Compound	Symmetry	System	measured	Theory	Theoretical band gap [eV]
ordered Sn0.125Si0.875	Pm, #6	+1.5% biaxial strain parallel to (100)	-	AM05	0.00
Ta2O5	Cmmm	+1% uniaxial strain along [010]	unstrained Ta2O5 (phase not stated): band gap 4.0 eV	PBE0+D3(BJ)	4.38
Ba2InSbSe5	Cmc21, #36	-	band gap 1.92 eV (powder)	revPBE+D3	0.81
ordered Sc0.75In0.25N	P-43m, #215	under biaxial strain of +1% in the (111) plane, other dimensions fixed	-	rev-vdW-DF2	2.06
MgSiV2O8	Amm2, #38	-	-	DFT-LDA	0.78
AlBNP	P-6m2, #187	-	-	revPBE+D3(BJ)	0.34
LuYOsAg	F-43m	-	-	DFT (PBE)	0.00
PbSnSSe	Amm2	-	-	rev-vdW-DF2	0.67